| Crystal | Symmetry | System | expt. | Theory | Remark | Result |
|---|---|---|---|---|---|---|
| iron monoaluminide | Pm-3m | - | ordered moment = 0 μB (for Fe) | PBEsol | - | density of states within about 0.4 eV of the Fermi level 1.161 states/eV per atom; spin polarisation near the Fermi level -57.81 %; largest spin moment on one atom 0.706 μB |
| orthorhombic copper metagermanate | - | two-dimensional (2D) nanosheet, layer count 1 | - | rVV10+SOC | not the ground state; doubtful: the run may have ended in a false, metastable or unconverged electronic or spin state | magnetic moment 0.0 μB per atom |
| Sr2Pd4ZnP3 | C222 | Li_Pd (site 1 of 3), 1 out of 12 | - | r2SCAN | - | density of states within about 0.4 eV of the Fermi level 0.417 states/eV per atom |
| Sr2Ag2In (100) | C2/c | film thickness 10.2 Å | - | r2SCAN | - | mean distance to the nearest neighbour 2.982 Å; distance between the film's outermost nuclei 8.381 Å; shortest distance between two atoms 2.821 Å |